zinc-blende SiGe (space group F-43m) (+0.75% biaxial strain in the (001) plane) was studied in GFN1-xTB (tight binding), where its computed band gap equals 0.27 eV. When Si0.5Ge0.5 (alloy, amorphous) is measured, the optical gap is 1.45 eV (film, hydrogenated a-Si,Ge:H, about 50 at.% Ge, glow discharge, Tauc plot).

rhombohedral Hg2 S6 Te1 Zn5 (space group R3m) (-2% biaxial strain in the (0001) plane) was studied in r2SCAN+D3(BJ), where its computed band gap equals 0.00 eV.

Within DFT-LDA, hexagonal In2 S1 Se1 (space group P-6m2) is found to have a computed band gap of 0.33 eV.

Within HSE06 hybrid DFT, orthorhombic O4 Si1 Ti1 (space group Cmmm) is found to have a computed band gap of 2.69 eV.

rhombohedral Na2 Nb1 O6 Ta1 (space group R3) was studied in GW (G0W0 from PBE), where its computed band gap equals 3.98 eV.

Within revPBE, BaPdZnAs2 (space group C2/m) (+0.8% biaxial strain in the (001) plane) is found to have a computed band gap of 0.00 eV.

Within HSE06@PBE, rhombohedral Al1 Ga1 N2 (space group R3m) is found to have a computed band gap of 4.03 eV.

Within GW (G0W0 from PBEsol), rhombohedral Ge1 N2 Zr1 (space group R-3m) is found to have a computed band gap of 0.42 eV.

Within DFT (PBEsol), monoclinic Cd2 Mg1 Se1 Te2 (space group Cm) is found to have a computed band gap of 0.99 eV.

Within GFN1-xTB (tight binding), trigonal Nb1 S2 (space group P-3m1) (+1% biaxial strain in the (0001) plane) is found to have a computed band gap of 0.00 eV. As measured, unstrained Nb1 S2 (P63/mmc) has a band gap of 0 eV (a metal, no gap).

rhombohedral Pb2 S1 Se1 (space group R-3m) (at 0.5 GPa) was studied in DFT-LDA, where its computed band gap equals 0.00 eV. In the lab, PbS0.5Se0.5 (alloy, Fm-3m) at ambient pressure shows a band gap of 0.33 eV (300 K).

monoclinic Ge1 N4 Si2 (space group Pm) was studied in AM05, where its computed band gap equals 3.41 eV.

antifluorite Na2Se (+2% biaxial strain in the (110) plane, other dimensions held) was studied in GW (G0W0 from PBE), where its computed band gap equals 3.37 eV.

Within DFT-LDA, an isolated sheet of Re1 Te4 V1 is found to have a computed band gap of 0.60 eV.

Ba2ZrPbO6 (space group P4/mmm) (on the lattice of Ba2ZrTiO6) was studied in DFT (PBE), where its computed band gap equals 2.14 eV.

Within HSE06@PBE, an isolated sheet of Bi2 O1 Se2 (on the lattice of Bi2OS2) is found to have a computed band gap of 1.75 eV.

AgCd2FeO4 (space group P2/m) was studied in PBE+D2, where its computed band gap equals 0.00 eV.

Within PBE0@PBE, rhombohedral Ba1 F4 Pb1 (space group R-3m) (on the lattice of SrPbF4) is found to have a computed band gap of 6.67 eV.

Within DFT-LDA, trigonal Ga1 In1 P2 (space group P3m1) (-0.8% uniaxial strain along [0001]) is found to have a computed band gap of 0.57 eV. When unstrained Ga1 In1 P2 (phase not stated) is measured, the band gap is 1.8 eV.

Within r2SCAN meta-GGA, rhombohedral Fe1 Mg1 O2 (space group R-3m) is found to have a computed band gap of 0.00 eV.

tetragonal Hf1 O4 Zr1 (space group P-4m2) (at 12 GPa) was studied in HSE06@PBE, where its computed band gap equals 6.19 eV.

Within PBE+D3(BJ), Sn2GeSiO8 (space group Pm) (+1% biaxial strain in the (001) plane) is found to have a computed band gap of 0.98 eV.

Ge3N4 (space group I-43d) (+2.4% uniaxial strain along [110]) was studied in HSE06@PBE, where its computed band gap equals 3.08 eV.

An isolated sheet of Bi1 Sb1 Te3 was studied in HSE06 hybrid DFT, where its computed band gap equals 1.14 eV.

L10 AuAg (-0.5% biaxial strain in the (100) plane) was studied in revTPSS, where its computed band gap equals 0.00 eV.

hexagonal perovskite RbNiCl3 (-2.25% biaxial strain in the (0001) plane) was studied in B3LYP, where its computed band gap equals 3.96 eV.

Within GW (G0W0 from PBE), tetragonal In1 N4 Sc2 Y1 (space group P4mm) (-2.25% biaxial strain in the (001) plane) is found to have a computed band gap of 1.23 eV.

Within GLLB-SC, monoclinic Ag2 Al2 S3 Se1 (space group C2) (+3% biaxial strain in the (001) plane, other dimensions held) is found to have a computed band gap of 3.12 eV.

trigonal Co1 Cu1 Pt1 (space group P3m1) (+3% biaxial strain in the (0001) plane) was studied in DFT (PBEsol), where its computed band gap equals 0.00 eV.

t-ZrO2 (at 7.5 GPa) was studied in GW (G0W0 from PBEsol), where its computed band gap equals 5.63 eV. Measurements on ZrO2 (tetragonal, P42/nmc) at ambient pressure find a band gap of 5.8 eV.

tetragonal BaPbO3 was studied in DFT (PBEsol) (remark: doubtful: the gap is so narrow that the bands may be crossed or inverted), where its computed band gap equals 0.10 eV.

tetragonal Au2 Mn1 (space group I4/mmm) (at 5 GPa) was studied in r2SCAN meta-GGA, where its computed band gap equals 0.00 eV.